crystal & symmetry & case & method & volume [A^3/atom] & measured \\
\hline
WC-type vanadium(IV) carbide & - & - & PET-MAD-S 1.6 (machine-learned potential) & 9 & VC (Fm-3m): volume 9.14 Å³/atom (diffraction) \\
Ga$_8$P$_3$NAs$_4$ & #160 & +1.5% biaxial strain parallel to (0001) & DFT-PBEsol & 21 & - \\
B1 zirconium(III) nitride & - & -3% biaxial strain parallel to (001) & SCAN & 11 & unstrained ZrN (Fm-3m): volume 11.99 Å³/atom (diffraction) \\
Li$_2$AgAuPd$_2$O$_4$ & #25 & +2% biaxial strain parallel to (100) & PET-OMat-S (machine-learned potential) & 13 & - \\
zinc monoxide & #131 & - & optB88-vdW & 12 & ZnO (P63mc): volume 11.90 Å³/atom (298 K, diffraction) \\
2H-silver aluminium oxide & - & - & PBE+D3(BJ) & 11 & volume 11.09 Å³/atom (diffraction) \\
In2AlAs2Sb & Imm2 & +2.4% uniaxial strain along [001] & DFT (LDA) & 28 & - \\
MnFe$_2$Pt$_4$Ni$_5$ & #47 & +2% [100] uniaxial strain & SevenNet-l3i5 (machine-learned potential) & 13 & - \\
Ge$_5$Si$_3$ & #156 & - & DFT-PBEsol & 22 & - \\
Mg$_2$SSe & #156 & - & CHGNet 0.3.0 (machine-learned potential) & 25 & - \\
SiO2 & Ima2 & +0.5% biaxial strain in the (001) plane & Tersoff (force field) & 19 & unstrained SiO2 (P3121): volume 12.56 Å³/atom (diffraction) \\
GaB$_4$N$_3$As$_2$ & #160 & - & DFT-PBEsol & 10 & - \\
AuSbSSe & #160 & pressurized to 1 GPa & PBE+D3 & 28 & - \\
MoZrS$_4$ & #187 & - & PBE+D3(BJ) & 19 & - \\
InGa4AlSb6 & Cm & +3% biaxial strain in the (001) plane & PET-OMat-S (machine-learned potential) & 32 & - \\
ZrNb$_2$TiSi$_4$ & #25 & - & DFT-PBE & 16 & - \\